Formula & Space group & Method & Volume [Å³/atom] & experimental value \\
\hline
CsIO3 & R3m & GGA-PBE & 22.2 & volume 20.37 Å³/atom (296 K, diffraction) \\